Calculated properties

With GGA-PBE, we obtain for CaHfNP (R3m, rhombohedral) a formation energy of -1.26 eV/atom.
Calculations on Zn substituting for Al (site 4 of 5) in LiCuAl10O16 (P2/m) (1 in 10) with GGA-PBEsol yield a net spin moment of the cell of 1 μB and a largest spin moment on one atom of 0.614 μB.
With HSE, we obtain for an atomically thin sheet of HfZrSe₄ a calculated widest gap near the Fermi level of 1.054 eV and a calculated gap between filled and empty levels of 1.054 eV.
With HSE06@PBE, we obtain for the (0001) face of α-quartz GeO₂ (P3₂21, trigonal) (slab thickness = 5.8 Å) a calculated band gap of 3.76 eV. Measurements on bulk GeO2 (hexagonal, quartz type, P3121) find a band gap of 6.6 eV.
With GGA-PBEsol, we obtain for a (0001) film of ReFe3 (about 10 Å thick ({0001} on the underlying hexagonal axes), with Ru for the outermost Fe) (remark: doubtful) a calculated band gap of 0.00 eV.
Calculations on the (010) face of Na₂MnCl₄ (Pbam, orthorhombic) (slab thickness = 5.9 Å) with BLYP yield a magnetic moment of 0.71 μB/atom.
With GGA-PBEsol, we obtain for Ti₂MnBe (Fm3̄m, cubic) a density of states within about 0.4 eV of the Fermi level of 0.651 states/eV per atom.
With GGA-PBE, we obtain for the (112̄0) face of WMoN₂ (P6₃/mmc, hexagonal) (slab thickness = 4.3 Å) a mean distance to the nearest neighbour of 2.077 Å, a distance between the film's outermost nuclei of 2.724 Å and a shortest distance between two atoms of 2.032 Å.
With RPBE, we obtain for an Al atom occupying a Ni lattice site in LuNi₂B₂C (I4/mmm, tetragonal) (Al doping level: 25%) a density of states within about 0.4 eV of the Fermi level of 0.354 states/eV per atom.
With LDA, we obtain for a Li atom occupying a Mg lattice site in MgZnO₂ (Cm, monoclinic) (doped with 25% lithium and biaxially strained by -2% in the (101̄0) plane) (remark: doubtful) a net spin moment of the cell of 0.000 μB and a largest spin moment on one atom of 0.000 μB.
With GGA-PBEsol, we obtain for the (112̄0) face of BiSb (R3m, rhombohedral) (slab thickness = 4.4 Å) (remark: doubtful: it includes the strain energy of another functional's geometry) a surface energy of 0.36 J/m2.
With GGA-PBEsol, we obtain for HfTi2N3 (P-3m1) a lattice constant a of 3.061 Å and a lattice constant c of 7.412 Å.
With LDA, we obtain for an atomically thin sheet of α-GeSe (4-layer) an electron affinity of 3.99 eV. When GeSe (Pnma) is measured, the electron affinity is 4.27 eV (ionisation energy less the band gap).
With GGA-PBE, we obtain for CaAgCoAs2 (I-4m2) a density of states within about 0.4 eV of the Fermi level of 0.690 states/eV per atom and a largest spin moment on one atom of 1.236 μB.
With GGA-PBE, we obtain for ReW₃S₆Se₂ (P3m1, trigonal) (remark: doubtful: the average over energy may be far from the value at the Fermi level itself, and can even change the other way) a density of states within about 0.4 eV of the Fermi level of 0.248 states/eV per atom.
With BLYP, we obtain for the (112̄0) face of Pb₅S₄Se (R3̄m, rhombohedral) (slab thickness = 4.3 Å) an electron affinity of 2.91 eV.
Calculations on the (100) face of NbP (I4₁md, tetragonal) (slab thickness = 6.7 Å) with optB88-vdW (remark: doubtful: it includes the strain energy of another functional's geometry) yield a surface energy of 2.73 J/m2.
With SevenNet-l3i5 (machine-learned potential), we obtain for a Sr atom occupying a Tb lattice site in TbLaCo₄ (F4̄3m, cubic) (substituted fraction x = 1/4) a substitution energy of 1.12 eV.
With GGA-PBE, we obtain for the (112̄0) face of AgAl (P6̄m2, hexagonal) (slab thickness = 8.8 Å) (remark: doubtful: it includes the strain energy of another functional's geometry) a surface energy of 0.87 J/m2.
With GGA-PBEsol, we obtain for Mn₂RuPtP₂ (Pmn2₁, orthorhombic) a magnetic moment of 1.01 μB/atom.
With AM05, we obtain for TiMoN₂ (P3̄m1, trigonal) (remark: doubtful: it includes the strain energy of another functional's geometry) a formation energy of -1.10 eV/atom.
Calculations on the (10-10) surface of ScRuGe (P-62m) (5.9 Å film) with r²SCAN (remark: doubtful: it includes the strain energy of another functional's geometry) yield a surface energy of 2.08 J/m2.
Calculations on Ta₂NbRu₃ (P4/mmm, tetragonal) with SevenNet-l3i5 (machine-learned potential) (remark: without LO-TO splitting) yield a highest zone-center phonon of 148 cm-1.
With r²SCAN, we obtain for a neutral Ba monovacancy in MgCu2-type BaRh₂ (24-atom cell, Ba-rich growth conditions) (remark: doubtful) a formation energy of 2.66 eV.
Calculations on Na₂MgMn₃O₈ (R3̄m, rhombohedral) with GGA-PBE yield a largest spin moment on one atom of 2.488 μB.
Calculations on a sheet of CaH2O2 (P-3m1) (2 layers) with PBE+D3(BJ) yield a cleavage energy of 0.51 J/m2.
With r²SCAN, we obtain for a Nb atom occupying a Ta lattice site in TaRu₂Al (P4/mmm, tetragonal) (substituted fraction x = 1/8) (remark: doubtful: it includes the strain energy of another functional's geometry) a substitution energy of 0.36 eV.
With LDA, we obtain for the (100) face of epsilon-Cu₃Sn (Pmmn, orthorhombic) (slab thickness = 4.3 Å) (remark: doubtful: it includes the strain energy of another functional's geometry) a surface energy of 1.27 J/m2.
With LDA, we obtain for InAlGa₂As₄ (P4̄2m, tetragonal) a volume of 23.4 Å³/atom.
With optB88-vdW, we obtain for an atomically thin sheet of BiSbSeTe₂ (R3m, rhombohedral) (2-layer) a calculated smallest direct gap of 0.480 eV.
Calculations on the (001) surface of YNbO4 (P2/c) (5.3 Å film) with MACE-MPA-0 (machine-learned potential) yield a surface energy of 0.75 J/m2.
Calculations on the (101) face of ThCr2Si2-type BaRu₂As₂ (slab thickness = 11.8 Å) with GGA-PBEsol yield a mean distance to the nearest neighbour of 2.592 Å, a distance between the film's outermost nuclei of 10.62 Å and a shortest distance between two atoms of 2.364 Å.